TiTaAl<sub>2</sub> in C2/m, V<sub>Al</sub><sup>0</sup> center (next to 4 Al, 5 Ta and 3 Ti), 36-atom cell, from the pure elements; PET-OMat-S (machine-learned potential); defect formation energy 2.6 eV
alpha-CsCl in Pm-3m, neutral F interstitial, 32-atom cell, Cl-rich; PBEsol; defect formation energy -0.6 eV
Cr6CdGe in Pm-3; PBEsol; density of states within about 0.4 eV of the Fermi level 0.736 states/eV per atom
HfSnO<sub>4</sub> in Cmmm; HSE06; computed widest gap near the Fermi level 4.033 eV; computed gap between filled and empty levels 4.033 eV
B31 nickel monosilicide, (100) surface plane, 10.2 Å film; r2SCAN; density of states at the Fermi level 0.459 states/eV per atom
NbMoS<sub>2</sub>Se<sub>2</sub> in P3m1; r2SCAN+D3(BJ); lattice constant a 3.316 Å; lattice constant c 25.05 Å
ZrTiSi<sub>4</sub> in C2/m; PBEsol; density of states within about 0.4 eV of the Fermi level 0.272 states/eV per atom
BaSr<sub>2</sub>ZrTi<sub>2</sub>O<sub>9</sub> in P-3m1; MACE-MPA-0+D3(BJ) (machine-learned potential); shear modulus (Hill average) 99.28 GPa; Young's modulus (Hill average) 249.2 GPa; elastic constant C11 304.4 GPa; elastic constant C12 106.4 GPa; elastic constant C13 104.5 GPa; elastic constant C33 286.2 GPa
Hf2Ti2AuZn in Cm; PET-OMat-S (machine-learned potential); bulk modulus 114 GPa
SnSi in Pmma, (100) surface plane, 4.2 Å film, hydrogen-capped; PBE; distance between the film's outermost nuclei other than H 2.132 Å; shortest distance between two atoms other than H 2.347 Å
Ti<sub>5</sub>CN<sub>4</sub> in C2/m, V<sub>Ti</sub><sup>0</sup> center (next to 2 C and 4 N), 30-atom cell; r2SCAN; mean outward shift of the defect site's first shell of neighbours 0.078 Å; largest shift of a host atom 0.107 Å
Hf<sub>8</sub>AlGa<sub>3</sub> in P422; AM05 (remark: doubtful: it includes the strain energy of another functional's geometry); energy of formation -0.4 eV/atom
GeSiP<sub>2</sub> in Cm; PBEsol; bulk modulus 98 GPa
CuAgCd in Cmcm; PET-OMat-S (machine-learned potential); energy of formation 0.0 eV/atom
CoAl3 in Pm-3m, Ga substituting for Al, 1 in 24; PBEsol; density of states within about 0.4 eV of the Fermi level 0.405 states/eV per atom
LiFeP in P4/nmm, neutral Li vacancy, 24-atom cell, from the pure elements; r2SCAN; defect formation energy 1.7 eV
Al<sub>4</sub>PBi<sub>2</sub>Sb in I-42m; PBE (remark: doubtful); mean electron mass 0.26 m_e
TiAl2 in I41/amd, (001) surface, 17.9 Å film; LDA; density of states within about 0.2 eV of the Fermi level 0.426 states/eV per atom
α-germanium selenide in Pnma, atomically thin sheet, 4 layers; rev-vdW-DF2; electron affinity 3.9 eV; vs observed: GeSe (Pnma): electron affinity = 4.27 eV (ionisation energy less the band gap)
MnFeNi in Pmmm, (110) surface plane, 8.0 Å film; r2SCAN (remark: doubtful); work function 4.8 eV
Hf<sub>2</sub>TaNbTe<sub>8</sub> in C2/m; MS2 (remark: doubtful: it includes the strain energy of another functional's geometry); energy of formation -0.6 eV/atom
CsKPtC<sub>2</sub> in P3m1; PBE (remark: doubtful: the cell and its end members may not have kept one structure); energy of mixing from Cs2PtC2 and K2PtC2 in the P-3m1 structure 19.73 meV/atom
Ti<sub>8</sub>AlVC<sub>3</sub>N<sub>3</sub> in P3m1; GFN1-xTB (tight binding); volume 11 Å³/atom
Pb<sub>4</sub>S<sub>3</sub>Se in R-3m; PBEsol; lattice constant a 4.209 Å; lattice constant c 41.23 Å